Simulation summary

NaGeH3 (sodium germyl) [P2_1/m] by DFT (r2SCAN) → volume 13.8 Å³ per atom
W2N [Pmmn] by mBEEF → volume 11.8 Å³ per atom
AgB [I4/mmm] by DFT (r2SCAN) → volume 14.3 Å³ per atom
Ag2GeS2Te [Cmc2_1] by DFT-PBEsol → hole mass (harmonic mean over directions) 0.125 m_e, shear modulus (Hill average) 15.93 GPa, Young's modulus (Hill average) 43.74 GPa, highest zone-centre vibration of the computed cell 383.5 cm⁻¹, Poisson's ratio (Hill average) 0.373, longitudinal speed of sound in a polycrystal 3.794 km/s
HgZn2Sn2Te5 [Imm2] by PET-OMAD-S (machine-learned potential) → lowest optical phonon at the zone centre (negative if imaginary) -66.65 cm⁻¹
cristobalite-type aluminum orthophosphate [I-4] by N12-SX → computed smallest direct gap 7.714 eV
NiSi2 (nickel disilicide) [Fm-3m], +3.6% (111) biaxial strain, out-of-plane dimension fixed by DFT (r2SCAN) → density of states within about 0.2 eV of the Fermi level 0.294 states/eV per atom, mean Fermi velocity 6.812 10⁵ m/s, Drude plasma energy (mean over directions) 5.594 eV, Drude plasma energy (in the basal plane) 5.710 eV, Drude plasma energy (along c) 5.354 eV, resistivity times mean free path, ρλ (mean over directions) 13.03 10⁻¹⁶ Ω m² [lab value: unstrained NiSi2 (Fm-3m): plasma energy = 4.6 eV (Drude fit to optical constants); unstrained NiSi2 (Fm-3m): plasma energy = 4.6 eV]
TiMo2VSi4 [Pmm2] by DFT-PBEsol → bulk modulus 188 GPa
AlTe [R-3m], -0.75% biaxial strain in the (0001) plane by evGW0@r²SCAN → computed smallest direct gap 2.962 eV
ordered Cd0.25Zn0.75O [P-4m2] by DFT-PBEsol (remark: without LO-TO splitting) → top optical phonon 521 cm⁻¹
Ti2FeIr2PdAl2 [P-4m2] by r²SCAN-L → energy of formation -0.85 eV per atom
ordered Mg0.5Zn0.5S0.25Se0.75 [R3m], at the lattice parameters of Cd2Zn2SSe3 by DFT-PBEsol (remark: without LO-TO splitting) → top optical phonon 347 cm⁻¹